Calculated properties

Q: What does r²SCAN give for ordered Sn0.2Ge0.8Te (space group Cm) (remark: doubtful)?
A: The electron band mass is 0.20 m_0.

Task: estimate the GGA-PBE result for a sheet of Mo2ReS5Se (remark: doubtful).
Answer: WF 3.88 eV

Task: estimate the MACE-MPA-0 (machine-learned potential) result for La2BiFeO6 (space group P-6m2).
Answer: elastic constant C44 50.45 GPa, Voigt-Reuss-Hill Poisson ratio ν_VRH 0.352, polycrystalline longitudinal sound velocity 5.188 km s⁻¹, isotropic aggregate VS 2.479 km s⁻¹ and Debye temperature derived from elastic moduli 326.4 K

Q: What does r²SCAN give for a sheet of BiSbSe2Te (-1% biaxial strain in its plane)?
A: The ionisation energy is 5.76 eV.

Q: What does PBEsol+D3 give for Mg3Zn5O8 (space group Pm) (+0.75% shear strain between [001] and [010])?
A: The calculated direct gap Eg,dir is 1.681 eV.

Q: What does PET-OMat-S+D3(BJ) (machine-learned potential) give for BiSbSe3 (space group Cm)?
A: The volume is 27.1 Å3/atom.

Task: estimate the MACE-MPA-0 (machine-learned potential) result for cubic Lu2Ge2O7.
Answer: volume 11.0 Å3/atom
Experimentally, Lu2Ge2O7 (P41212) has a volume of 12.43 Å³/atom (diffraction).

Q: What does GGA-PBE give for ZrMo3Fe3Sn6 (space group Cmm2) (cell parameters taken from ZrMo3Fe3Ge6)?
A: The density of states within about 0.4 eV of the Fermi energy is 0.640 states/eV per atom, the near-EF spin polarization is -22.31 % and the maximum local spin moment is 2.015 Bohr magnetons.

Q: What does PBE+D3(BJ) give for W2MoS5Se (space group Cm) (remark: doubtful)?
A: The electron band mass is 0.56 m_0.

Q: What does PET-MAD-S 1.6 (machine-learned potential) give for GaAl3O6 (space group R3) (+1.5% biaxial strain in the (11-20) plane)?
A: The volume is 9.0 Å3/atom.

Task: estimate the GGA-PBEsol result for LiAu2As2 (space group I4/mmm).
Answer: calculated bandgap energy 0.00 eV

Task: estimate the GGA-PBE result for Cd2B2O5 (space group P-1) (+1% biaxial strain in the (010) plane).
Answer: longest Cd bond length in the first coordination shell 2.599 angstrom and strain perpendicular to the (010) plane -1.112 %

Task: estimate the EAM (force field) result for PtNi4Cu5 (space group P4/mmm) (remark: doubtful: it relaxed to a cell whose proportions differ from the given one's by over 8%).
Answer: frequency of the lowest Γ-point optical mode (negative values denote imaginary frequencies) 62.06 cm^-1

Task: estimate the RPBE result for Ba2LaNbO6 (space group C2/m) (-2% biaxial strain in the (001) plane).
Answer: directionally averaged hole effective mass (harmonic mean) 2.708 m_0

Task: estimate the GGA-PBEsol result for Zn2Hg2Se3Te (space group Pm).
Answer: formation energy per atom -0.34 eV/atom

Q: What does PBE+D3(BJ) give for ordered W0.5Mo0.5SSe (space group P3m1) (-3.6% equibiaxial strain in (0001))?
A: The volume is 17.4 Å3/atom.

Q: What does PET-OMAD-S (machine-learned potential) give for ordered Cd0.625Hg0.375Te (space group Cm)?
A: The frequency of the lowest Γ-point optical mode (negative values denote imaginary frequencies) is 11.79 cm^-1.

Task: estimate the PBE0@PBE result for cubic CaF2 (+2% equibiaxial strain in (001)).
Answer: calculated bandgap energy 10.00 eV
In the lab, unstrained CaF2 (Fm-3m) shows a band gap of 11.92 eV.

Task: estimate the PBE0 result for alpha-GaN.
Answer: calculated bandgap energy 3.95 eV
Experimentally, GaN (P63mc) has a band gap of 3.39 eV (bulk).

Q: What does BLYP+D4 give for cubic LaAlO3 (space group Pm-3m) (+2.25% equibiaxial strain in (001))?
A: The frequency of the lowest Γ-point optical mode (negative values denote imaginary frequencies) is 115.6 cm^-1.

Task: estimate the GW (G0W0@PBE) result for antifluorite K2Te.
Answer: calculated direct gap Eg,dir 3.684 eV

Task: estimate the r²SCAN result for ordered Hf0.5Ti0.5N (space group C2/m) (ordered, space group C2/m).
Answer: lattice parameter a 10.33 angstrom, b-axis length 3.113 angstrom, unit cell dimension c 8.791 angstrom, density ρ 9.934 g/cm^3, mean nearest-neighbor separation 2.137 angstrom and conventional unit-cell parameter β 115.5 °

Q: What does GGA-PBEsol give for 6H-SiC (space group P63mc) (started as P63mc (form 2))?
A: The calculated direct gap Eg,dir is 3.015 eV.
As measured, SiC (3C, F-43m) has a smallest direct gap of 6.0 eV (298 K).

Task: estimate the GW (G0W0@PBE) result for YScGaN3 (space group P3m1) (cell parameters taken from YScInN3).
Answer: calculated bandgap energy 1.73 eV